hcp Ru (P63/mmc): theory against experiment

Lattice constant c. Measurements give 4.278 Å (powder, X-ray diffraction) and 4.282 Å (hcp, 298 K). Calculations give 4.232 Å with DFT-HSE06, 4.245 Å with r²SCANh, 4.222 Å with DFT (LDA), 4.196 Å with HSE06+D3, 4.239 Å with AM05, 4.248 Å with DFT-PBEsol, 4.305 Å with revPBE, 4.4 Å with vdW-DF2, 4.21 Å with r²SCAN0, 4.309 Å with BEEF-vdW, 4.291 Å with DFT-PBE, 4.312 Å with LAK, 4.23 Å with PBE0 and 4.265 Å with DFT-r2SCAN.

C44. Experiment gives 181 GPa (hexagonal, single crystal, 298 K) and 180.6 GPa (hexagonal, single crystal, 298 K). Calculations give 155.5 GPa with PET-OMat-S (machine-learned potential), 195 GPa with optB86b-vdW, 206.5 GPa with DFT-PBEsol, 229 GPa with PBE0, 211.7 GPa with DFT (LDA), 156 GPa with BLYP, 198 GPa with DFT-r2SCAN, 195 GPa with vdW-DF3-opt2, 222 GPa with DFT-HSE06, 184.4 GPa with DFT-PBE, 200 GPa with PBE+D3, 177 GPa with BEEF-vdW, 203 GPa with vdW-DF-cx and 242 GPa with HSE06+D3.

Lattice constant a. Measurements give 2.71 Å (hexagonal), 2.706 Å (close-packed hexagonal, 298 K) and 2.7 Å (hcp). Calculations give 2.707 Å with optB86b-vdW, 2.767 Å with BLYP, 2.683 Å with DFT-HSE06, 2.739 Å with LAK, 2.657 Å with HSE06+D3, 2.676 Å with r²SCAN0, 2.721 Å with DFT-PBE, 2.666 Å with HSEsol, 2.706 Å with DFT-r2SCAN, 2.696 Å with SCAN, 2.676 Å with DFT (LDA), 2.691 Å with DFT-PBEsol, 2.707 Å with vdW-DF3-opt2 and 2.684 Å with PBE0.

Debye temperature. Experiment gives 555 K (compiled low-temperature limit), 580 K (A3) and 600 K (hexagonal). Calculations give 623 K with HSE06+D3, 551.1 K with EAM (force field), 509 K with BLYP, 599 K with DFT-HSE06, 581.5 K with DFT (LDA), 590 K with r²SCANh, 540 K with rVV10, 578 K with DFT-PBEsol, 582 K with AM05, 568 K with DFT-r2SCAN, 607 K with PBE0, 541 K with RPBE, 613 K with r²SCAN0 and 554 K with DFT-PBE.

Bulk modulus. Experiment gives 321 GPa (hexagonal), 348 GPa (hcp, powder, 300 K, diamond-anvil cell x-ray diffraction) and 320.8 GPa (298 K, isothermal). Calculations give 340 GPa with DFT-r2SCAN, 325.7 GPa with PET-OMAD-S (machine-learned potential), 331 GPa with optB86b-vdW, 320 GPa with RPA, on the r²SCAN structure, 314.8 GPa with DFT-PBE, 271 GPa with BLYP, 331 GPa with vdW-DF3-opt2, 350.3 GPa with DFT-PBEsol, 368 GPa with DFT-HSE06, 328 GPa with r²SCAN, Reuss's bound at 300 K, 369.2 GPa with DFT (LDA), 350 GPa with r²SCAN+rVV10, 337 GPa with PBEsol, Reuss's bound at 300 K, on the crystal relaxed again in that and 370 GPa with PBE0.

Transverse speed of sound. Experiment gives 3668 m/s, or 3.668 km/s (polycrystal, 293 K), 3740 m/s, or 3.74 km/s (hcp) and 3.93 km/s (single crystal, 295 K). Calculations give 4.1 km/s with DFT-r2SCAN, 4.143 km/s with DFT (LDA), 4.148 km/s with DFT-PBEsol, 4.023 km/s with DFT-PBE, 4.218 km/s with MACE-MPA-0 (machine-learned potential), 3.81 km/s with PET-OMat-S (machine-learned potential), 4.16 km/s with SCAN, 4.17 km/s with AM05, 4.06 km/s with rev-vdW-DF2, 3.95 km/s with BEEF-vdW, 4.12 km/s with vdW-DF-cx, 4.12 km/s with PBE+D3, 4.18 km/s with revPBE+D3 and 3.95 km/s with RPBE.